Within PBEsol, ordered W0.75Mo0.25O3 [P4/mmm] (-1.2% biaxial strain in the (110) plane) is found to have a strain-induced change in total energy of 5.923 meV per atom and a direction-averaged in-plane stress σip (positive for tension) of -5.552 GPa.
Within PET-OMat-S (machine-learned potential), Co3Mo3Ta2 [Amm2] (at 5 GPa) is found to have a cell volume per atom of 14.2 Å3/atom.
In2KCSb [P4mm] (+3% biaxial strain in the (001) plane, other dimensions held) was studied in PBE, where its theoretical energy gap equals 0.00 eV.
PbGeSiS6 [P2] was studied in PBE (remark: doubtful: the gap is so narrow that the bands may be inverted), where its electron effective mass equals 0.14 mₑ.
Within SevenNet-0 (machine-learned potential), W2CrO9 [Cmmm] (remark: without LO-TO splitting) is found to have a maximum zone-center phonon frequency (no LO-TO splitting) of 844 1/cm.
Within PBE, lithium chloride [P6_3/mmc] is found to have a cell volume per atom of 18.0 Å3/atom. Measurements on LiCl (Fm-3m) find a volume of 17.00 Å³/atom (diffraction).
Within GW (G₀W₀@PBEsol), lithium aluminum oxide [R3m] is found to have a theoretical energy gap of 7.88 eV.
Within PBE, TiVO4 [Cmmm] (+4.5% uniaxial strain along [001], other dimensions held) is found to have an average nearest-neighbor distance ⟨dNN⟩ of 1.974 Å, a shortest Ti nearest-neighbour distance of 1.987 Å and a maximum first-shell Ti–neighbour separation r_max of 2.037 Å.
W3Nb2C2N3 [P-6m2] (+2% biaxial strain in the (0001) plane, other dimensions held) was studied in r²SCAN, where its average nearest-neighbor distance ⟨dNN⟩ equals 2.207 Å, its shortest N nearest-neighbour distance equals 2.203 Å and its maximum first-shell N–neighbour separation r_max equals 2.270 Å.
InAg [P-6m2] (-1% biaxial strain in the (11-20) plane) was studied in LDA (VWN), where its D(E) averaged from about 0.2 eV below to about 0.2 eV above EF equals 0.293 states/eV per atom and its mean Fermi speed equals 11.06 10⁵ m/s.
ordered Mg0.5Zn0.5S0.75Se0.25 [P3m1] (+0.8% biaxial strain in the (0001) plane) was studied in GLLB-SC, where its theoretical Eg (direct) equals 3.319 eV.
CoCdO2 [P-4m2] was studied in PBEsol, where its total magnetic moment per atom equals 0.00 Bohr magnetons per atom.
tetragonal SrZrO3 [I4/mcm] (+0.8% uniaxial strain along [001]) was studied in rigid-ion Morse (force field), where its cell volume per atom equals 14.2 Å3/atom. Measurements on unstrained SrZrO3 (Pnma) find a volume of 13.79 Å³/atom (diffraction).
Within PET-OMat-S (machine-learned potential), InCo2CuO4 [C2/m] (-1% biaxial strain in the (001) plane) is found to have a strain-induced change in total energy of 2.306 meV per atom and a direction-averaged in-plane stress σip (positive for tension) of -3.328 GPa.
Within PBE, RhSr4SbO8 [C2/m] is found to have a cell volume per atom of 15.2 Å3/atom.
Within SevenNet-0 (machine-learned potential), MoHfN2 [P-6m2] (remark: without LO-TO splitting) is found to have a maximum zone-center phonon frequency (no LO-TO splitting) of 666 1/cm.
Within r²SCAN, RhCo2Ni [P3m1] is found to have a D(E) averaged from about 0.2 eV below to about 0.2 eV above EF of 0.838 states/eV per atom, a mean Fermi speed of 3.470 10⁵ m/s, a degree of spin polarisation around EF of -61.08 % and a highest spin magnetic moment among all atomic sites of 1.980 μ_B.
BiSbS2I2 [Pmn21] was studied in SevenNet-0+D3(BJ) (machine-learned potential) (remark: without LO-TO splitting), where its maximum zone-center phonon frequency (no LO-TO splitting) equals 280 1/cm.
HfSSe [R3m] (on the lattice of MoSSe) was studied in PBE+D3(BJ), where its D(E) averaged from about 0.2 eV below to about 0.2 eV above EF equals 0.598 states/eV per atom and its mean Fermi speed equals 3.145 10⁵ m/s.
Within r²SCAN+rVV10, ferrous chloride [Fm-3m] (remark: not the ground state) is found to have a total magnetic moment per atom of 1.33 Bohr magnetons per atom. In experiments on FeCl2 (R-3m), the saturation moment per atom is 1.467 μB (single crystal, in a saturating field, 4.2 K, saturation magnetisation above the metamagnetic transition).
LaY3Pt4Bi4 [Cm] was studied in PBEsol, where its cell volume per atom equals 25.1 Å3/atom.
Within LDA, a freestanding sheet of ordered NbW0.5Mo0.5S3Se is found to have a work function of 6.07 eV.
ordered ZnSe0.5Te0.5 [Pm] (Pm order with 44% unlike pairs) was studied in PBEsol, where its E_form equals -0.51 eV atom⁻¹.
NaCu2 [Fd-3m] was studied in PBEsol, where its softest optical mode frequency at q = 0 (negative if unstable) equals 128.0 1/cm.
Within PBEsol, a freestanding sheet of ordered Hf0.5Zr0.5Se2 (+3% uniaxial strain along a shortest lattice vector, other dimensions held) is found to have a reciprocal of the direction-averaged inverse hole effective mass of 0.161 mₑ, a strain-induced change in total energy of 7.364 meV per atom and a uniaxial stress (tension positive) of 1.984 N/m.
Within rSCAN, AgCaGe [P-62m] is found to have a cell volume per atom of 21.4 Å3/atom.
Al3Ga2In2P7 [I-4m2] (-3% uniaxial strain along [001], other dimensions held) was studied in LDA, where its reciprocal of the direction-averaged inverse hole effective mass equals 0.374 mₑ.
Within MACE-MPA-0 (machine-learned potential), ordered Ta1.5Nb0.5C [P2_1/m] is found to have an E_form of -0.61 eV atom⁻¹.
Within r²SCAN, cobalt monoboride [Pnma] (remark: doubtful) is found to have a D(E) averaged from about 0.2 eV below to about 0.2 eV above EF of 0.181 states/eV per atom.
SnGeSeTe [R3m] (+3% uniaxial strain along [0001]) was studied in r²SCAN, where its strain-induced change in total energy equals 1.525 meV per atom and its longitudinal stress in uniaxial tension (+) or compression (−) equals 0.539 GPa.
Within PBE0@PBE, a freestanding sheet of GeBiSbTe4 (+3% biaxial strain in its plane) is found to have a theoretical Eg (direct) of 1.419 eV.
Within PBEsol, manganese antimonide [P6_3/mmc] is found to have a calculated density of 7.810 g/cm^3, an average nearest-neighbor distance ⟨dNN⟩ of 2.676 Å, a cell length a of 3.990 Å, a cell length c of 5.450 Å and an average distance from the Sb site to its 6 nearest neighbors of 2.676 Å. Experimentally, it has a density of 6.9 g/cm³ (hexagonal, 298 K) and a = 4.128, c = 5.789 Å (NiAs type (B8), at about 50 at.% Sb, X-ray diffraction).